{"formula": "titanium", "sg": "Fm-3m", "xc": "DFT-r2SCAN", "volume [Å3/atom]": 17.4, "experiment": "Ti (P63/mmc): volume 17.64 Å³/atom (diffraction)"}
{"formula": "Mo3WS3Se5", "sg": "P3m1", "xc": "PBE+D3(BJ)", "lattice constant a [angstrom]": 3.227, "lattice parameter c [angstrom]": 24.98, "crystal density [g/cm³]": 7.098, "mean nearest-neighbour distance [angstrom]": 2.466, "minimum distance from S to its nearest neighbors [angstrom]": 2.408, "maximum first-shell bond length around sulfur [angstrom]": 2.416}